Formula & Space group & System & Functional & Remark & Work function φ [eV] & experimental value \\
\hline
AgP₂BiSe₆ & - & neutral phosphorus on the selenium site (3-fold site) in a sheet, supercell size: 30 atoms & DFT (PBE) & - & 5.43 & - \\
ordered W₀.₂₅Mo₀.₇₅C (100) & Imm2 & 4.3 Å thick layer & r2SCAN meta-GGA & - & 4.31 & - \\
CuAuSb₂ (101̄0) & P3̄m1 & 11.1 Å thick layer & r2SCAN meta-GGA & - & 4.49 & - \\
Al₄CoLa (001) & Pmma & 20.8 Å thick layer & DFT (PBE) & - & 3.13 & - \\
SnGeSe4 & C2/m & sheet, 2 layers & DFT-LDA & - & 5.92 & - \\
NiPdGe₂ (100) & Pmn2₁ & 7.0 Å thick layer & DFT (PBEsol) & - & 4.55 & - \\
alpha-MoSi₂ (110) & I4/mmm & 9.0 Å thick layer & DFT (PBEsol) & - & 4.26 & MoSi2 (I4/mmm): work function = 4.73 eV \\
rocksalt NbC (110) & Fm3̄m & 6.3 Å thick layer & DFT (PBEsol) & - & 4.05 & NbC (Fm-3m): work function = 4.1 eV \\
orthorhombic NiTiSi (100) & - & 6.2 Å thick layer & DFT (PBE) & - & 4.60 & - \\
NiCo₂Fe (110) & P4/mmm & 6.9 Å thick layer & DFT-LDA & - & 4.69 & - \\
Fe & - & (001) surface slab, ≈10 Å thick, Fe → Ru substitution at the outermost Fe sites & DFT-LDA & - & 5.04 & - \\
Nb₂CN (112̄0) & R3̄m & 9.4 Å thick layer & DFT (PBEsol) & - & 3.81 & - \\
ordered Ta₀.₅Nb₀.₅N (010) & Imm2 & 8.6 Å thick layer & DFT-LDA & - & 5.01 & - \\
Cr2C & P-3m1 & (10-10) surface, 9.7 Å film & DFT (PBEsol) & doubtful & 3.71 & - \\
Al₂Ni₂CoTi (010) & Amm2 & 8.3 Å thick layer & DFT (PBEsol) & - & 4.66 & - \\
SnMoSi (0001) & P3₂12 & 11.7 Å thick layer & r2SCAN meta-GGA & - & 4.22 & - \\